First-principles data

HISS+SOC run on WGe2 in I4/mmm finished: theoretical bandgap energy = 0.00 eV
r2SCAN+SOC run on NaLi2BiBr6 in No. 148, biaxially strained by +2.25% in the (0001) plane, cell otherwise fixed finished: theoretical bandgap energy = 2.80 eV
PBEsol0 run on RbZn2BO3Br2 in No. 155 finished: theoretical bandgap energy = 5.98 eV [measured: optical gap 5.79 eV (UV absorption edge)]
GW (G0W0 from HSE06) run on CdSnZn2Te4 in No. 82, +1.5% axial strain in the [001] direction finished: theoretical bandgap energy = 1.24 eV
HSE06+D3(BJ) run on Bi3SbSe2Te4 in No. 160, -0.75% axial strain in the [1-100] direction finished: theoretical bandgap energy = 0.65 eV
BEEF-vdW run on YZnNiGe2 in No. 22 finished: theoretical bandgap energy = 0.00 eV
hybrid DFT (HSE06) run on AgAuIn2Bi2 in F222 (remark: doubtful: it relaxed to a cell whose proportions differ from the given one's by over 8%) finished: theoretical bandgap energy = 0.00 eV
HISS run on Cs2ZnSi in No. 63 finished: theoretical bandgap energy = 1.01 eV
hybrid DFT (HSE06) run on B4NP2As in No. 6 finished: theoretical bandgap energy = 0.97 eV
hybrid DFT (HSE06) run on Li2HgSiSe3Te in No. 8 finished: theoretical bandgap energy = 1.78 eV
hybrid DFT (HSE06) run on BaZrS3 in No. 65 finished: theoretical bandgap energy = 1.38 eV [measured: BaZrS3 (perovskite, Pnma): band gap 1.73 eV (direct, UV-Vis and photoluminescence)]
hybrid DFT (HSE06) run on Ni8AgAu in No. 10 (remark: doubtful: the cell isn't fully relaxed) finished: theoretical bandgap energy = 0.00 eV
DSH run on Na2InSbI6 in No. 146 finished: theoretical bandgap energy = 2.10 eV
GW (G0W0 from r2SCAN) run on Ag2Ga2SeSTe2 in No. 5 finished: theoretical bandgap energy = 1.48 eV
vdW-DF-C09 run on BaGa4Si3 in No. 123 finished: theoretical bandgap energy = 0.00 eV
TASK run on CaTe in P63/mmc, at 1.5 GPa, started as NiAs type finished: theoretical bandgap energy = 2.80 eV [measured: CaTe (Fm-3m) at ambient pressure: optical gap 4.1 eV]
HISS run on CaMgRh2N2 in No. 69 finished: theoretical bandgap energy = 0.00 eV
hybrid DFT (HSE06) run on Al4N3P in No. 6, biaxially strained by +3% in the (001) plane, cell otherwise fixed finished: theoretical bandgap energy = 1.39 eV
GW (G0W0 from HSE06) run on Cu3AgCl4 in No. 121 finished: theoretical bandgap energy = 2.45 eV
HISS run on ScFe in No. 221 finished: theoretical bandgap energy = 0.00 eV
hybrid DFT (HSE06) run on Ge3Si2C in No. 156 finished: theoretical bandgap energy = 0.00 eV
WC run on Ba2Cu in No. 139 finished: theoretical bandgap energy = 0.00 eV
hybrid DFT (HSE06) run on TaNbMoRh in No. 99 finished: theoretical bandgap energy = 0.00 eV
GW (G0W0 from PBEsol) run on ordered K2S0.5Se0.5 in No. 123 finished: theoretical bandgap energy = 3.70 eV